Mg2AuAg (Fm-3m) by DFT-LDA => cell volume per atom 17 A^3/atom
rhombohedral antimony selenide by vdW-DF-C09 => cell volume per atom 27 A^3/atom [observed: Sb2Se3 (Pnma): volume 26.92 Å³/atom (diffraction)]
Mg2CdHg2Te5 (I-4m2) by DFT-LDA => cell volume per atom 33 A^3/atom
spinel zinc indate by DFT (PBEsol) => cell volume per atom 13 A^3/atom
ordered Si0.5Ge0.5 (Imm2), biaxially strained by +0.5% in the (010) plane by PET-OMAD-S (machine-learned potential) => cell volume per atom 21 A^3/atom
CoNi3Si8 (R-3m), biaxially strained by +1% in the (0001) plane by PET-MAD-S 1.6 (machine-learned potential) => cell volume per atom 13 A^3/atom
B2 AuCd, biaxially strained by +0.5% in the (110) plane by DFT-LDA => cell volume per atom 18 A^3/atom [observed: unstrained AuCd (Pm-3m): volume 18.30 Å³/atom (diffraction)]
C2SbTa (P3m1) by DFT-LDA => cell volume per atom 17 A^3/atom
C4SiTi6V (P-6m2) by DFT (r2SCAN) => cell volume per atom 12 A^3/atom
antiperovskite AlCSc3 (Pm-3m) by revPBE => cell volume per atom 19 A^3/atom
ordered In0.4Ga0.6Sb (R3m) by DFT (r2SCAN) => cell volume per atom 31 A^3/atom
BiPb (P-6m2) by SevenNet-0 (machine-learned potential) => cell volume per atom 32 A^3/atom